Within r2SCAN, copper(I) gallium oxide (space group Pna2$_{1}$) is found to have a V/N of 11.8 Å3/atom. Experimentally, CuGaO2 (Pna21) has a volume of 11.90 Å³/atom (293 K, diffraction).
Th3P4-type La$_{3}$Te$_{4}$ ([110] axis strained by +2%, remaining dimensions unchanged) was studied in HSE06 (remark: doubtful: the result may owe much to the strain of another method's geometry), where its mean density of states in a window of roughly ±0.4 eV centred on E$_{F}$ equals 0.625 states/eV per atom.
Within SG4, BaSrAl4S8 (space group C222) (+1% biaxial strain in the (100) plane) is found to have a ΔE vs. the undeformed cell of 0.930 meV/atom and a mean in-plane stress σ$_{∥}$ (positive = tensile) of 0.682 GPa.
Within HSE06+D3, C$_{2}$N$_{4}$O$_{4}$S$_{3}$ (space group C2/c) is found to have a calculated direct gap E$_{g}$,dir of 2.801 eV.
Within PBEsol, ordered CaIn$_{0.8}$Al$_{0.2}$ (space group P4/mmm) (in the Ca$_{5}$Mg$_{4}$Al lattice) is found to have a calculated E$_{g}$ of 0.00 eV.
Within SevenNet-l3i5+D3(BJ) (machine-learned potential), CsCuIrCl$_{6}$ (space group P312) is found to have a frequency of the lowest Γ-point optical mode (negative values denote imaginary frequencies) of 28.28 cm-1.
Bi$_{2}$InO$_{4}$F (space group C2/m) ((001) biaxial strain, ε$_{∥}$ = +1.6%, ε$_{⊥}$ = 0) was studied in r2SCAN, where its energy at which optical absorption first reaches 10 per micrometre equals 3.721 eV, its reflectivity R(λ = 589 nm) equals 17.66 %, its index of refraction at 589 nm equals 2.450, its optical extinction coefficient at a wavelength of 589 nm equals 0.000, its index of refraction at 193 nm equals 2.361 and its optical extinction coefficient at a wavelength of 193 nm equals 1.521.
zinc diarsenide (space group Pna2$_{1}$) was studied in LAK, where its electron band mass equals 0.48 m₀. In experiments on ZnAs2 (monoclinic, P21/c), the electron mass is 0.35 m_e.
Ir5GaAl4 (space group P4/mmm) (on the lattice of Co5GaAl4) was studied in r2SCAN, where its elastic stiffness coefficient c$_{33}$ equals 768.4 GPa, its elastic stiffness coefficient c$_{44}$ equals 252.9 GPa, its Poisson's ratio (Voigt–Reuss–Hill average) equals 0.316, its aggregate compressional wave velocity V$_{P}$ equals 7.005 km s⁻¹, its polycrystalline transverse sound velocity equals 3.634 km s⁻¹ and its θ$_{D}$ from elastic constants equals 539.6 K.
Within HSE06, VRh (space group P4/mmm) (12 GPa) is found to have a V/N of 12.6 Å3/atom. In experiments on VRh (P4/mmm) at ambient pressure, the volume is 13.58 Å³/atom (diffraction).
A 2D sheet of plumbous iodide was studied in HSE06@PBE, where its calculated direct gap E$_{g}$,dir equals 3.561 eV.
Zr$_{2}$V$_{2}$C$_{3}$ (space group R3m) (in the Ta$_{2}$V$_{2}$C$_{3}$ lattice) was studied in r2SCAN, where its mean density of states in a window of roughly ±0.2 eV centred on E$_{F}$ equals 0.410 states/eV per atom.